How well do first-principles methods describe scheelite-type SrMoO4?

### Shear modulus
| source | value | notes |
|---|---|---|
| expt. | 36.37 GPa | 298 K, Hill average from single-crystal elastic constants, ultrasonic pulse |
| expt. | 33 GPa | - |
| expt. | 33.4 GPa | Hill average from single-crystal elastic constants, ultrasonic pulse |
| PBEsol | 33.64 GPa | calculated |
| r²SCAN | 36 GPa | calculated |
| LDA | 36.02 GPa | calculated |
| PET-OMat-S (machine-learned potential) | 29.99 GPa | calculated |
| PET-OMAD-S (machine-learned potential) | 32.4 GPa | calculated |
| r²SCAN+U | 36 GPa | calculated |
| r²SCAN+rVV10 | 37 GPa | calculated |

### Thermal expansion at 300 K
| source | value | notes |
|---|---|---|
| expt. | 11.5 10⁻⁶/K | powder, 298 to 1273 K, high-temperature X-ray diffraction |
| r²SCAN | 12.04 10⁻⁶/K | calculated |
| PET-OMAD-S (machine-learned potential) | 12.6 10⁻⁶/K | calculated |
| r²SCAN, quasi-harmonic to first order | 12.2 10⁻⁶/K | calculated |
| fully quasi-harmonic phonons in HSE06 (with r²SCAN's k-mesh correction) | 15.4 10⁻⁶/K | calculated |
| PBEsol | 12.54 10⁻⁶/K | calculated |
| first-order quasi-harmonic phonons in HSE06 (with r²SCAN's k-mesh correction) | 14.2 10⁻⁶/K | calculated |

### Highest zone-center phonon (calculated without LO-TO splitting)
| source | value | notes |
|---|---|---|
| expt. | 887 cm⁻¹ | powder, Raman |
| expt. | 888 cm⁻¹ | spontaneous Raman |
| expt. | 886 cm⁻¹ | powder, FT-Raman |
| rVV10 | 854 cm⁻¹ | calculated |
| r²SCAN | 902 cm⁻¹ | calculated |
| PBEsol | 881.3 cm⁻¹ | calculated |
| vdW-DF2 | 835 cm⁻¹ | calculated |
| r²SCAN+rVV10 | 905 cm⁻¹ | calculated |
| HSE06 | 933 cm⁻¹ | calculated |
| PBE | 872 cm⁻¹ | calculated |
| PBE0 | 934 cm⁻¹ | calculated |
| SCAN | 904 cm⁻¹ | calculated |
| optB88-vdW | 869 cm⁻¹ | calculated |
| vdW-DF3-opt2 | 875 cm⁻¹ | calculated |
| LDA | 900 cm⁻¹ | calculated |
| PET-OMAD-S (machine-learned potential) | 871.5 cm⁻¹ | calculated |
| optB86b-vdW | 875 cm⁻¹ | calculated |

### Lattice thermal conductivity at 300 K
| source | value | notes |
|---|---|---|
| expt. | 4.2 W/(m K) | thermal conductivity, tetragonal, single crystal, along c, 300 K |
| Boltzmann equation in PET-MAD, on a structure that the potential relaxed and DFT didn't, by the Boltzmann equation in a learned potential | 3.77 W/(m K) | calculated |
| Boltzmann equation in r²SCAN | 3.7 W/(m K) | calculated |
| PBEsol | 3.046 W/(m K) | calculated |
| r²SCAN | 3.62 W/(m K) | calculated |
| PET-MAD-S 1.6 (machine-learned potential) | 3.63 W/(m K) | calculated |
| Boltzmann equation in r²SCAN+U | 3.69 W/(m K) | calculated |
| PET-OMat-S (machine-learned potential) | 2.632 W/(m K) | calculated |
| Boltzmann equation in the hybrid HSE06, by the Boltzmann equation in HSE06 | 3.04 W/(m K) | calculated |
| Boltzmann equation in the hybrid HSE06 | 3.04 W/(m K) | calculated |

### Volume
| source | value | notes |
|---|---|---|
| expt. | 14.59 Å³/atom | diffraction |
| expt. | 14.71 Å³/atom | diffraction |
| expt. | 14.55 Å³/atom | diffraction |
| PET-MAD-S 1.6+D3(BJ) (machine-learned potential) | 14.4 Å³/atom | calculated |
| HSE06 | 14.76 Å³/atom | calculated |
| RPBE | 16 Å³/atom | calculated |
| PBEsol | 14.41 Å³/atom | calculated |
| PBE0 | 14.73 Å³/atom | calculated |
| PBE+D3 | 14.72 Å³/atom | calculated |
| PBE | 15.16 Å³/atom | calculated |
| SCAN | 14.41 Å³/atom | calculated |
| r²SCAN+D3(BJ)-ATM | 14.48 Å³/atom | calculated |
| B3LYP | 15.21 Å³/atom | calculated |
| optB88-vdW | 14.74 Å³/atom | calculated |
| vdW-DF-cx | 14.49 Å³/atom | calculated |
| SevenNet-l3i5 (machine-learned potential) | 15.3 Å³/atom | calculated |
| r²SCAN | 14.62 Å³/atom | calculated |

### Static dielectric constant
| source | value | notes |
|---|---|---|
| expt. | 9.49 | ceramic, microwave frequency |
| LDA | 9.85 | calculated |
| r²SCAN0 | 8.86 | calculated |
| PBEsol | 9.99 | calculated |
| PBE0 | 9.5 | calculated |
| PBE+U | 10.4 | calculated |
| r²SCANh | 9.04 | calculated |
| r²SCAN+D3(BJ)-ATM | 9.172 | calculated |
| RPBE | 11.7 | calculated |
| revPBE | 11.3 | calculated |
| r²SCAN | 9.23 | calculated |
| PBE | 10.3 | calculated |
| r²SCAN+rVV10 | 9.14 | calculated |
| HSEsol | 9.3 | calculated |
| HSE06 | 9.58 | calculated |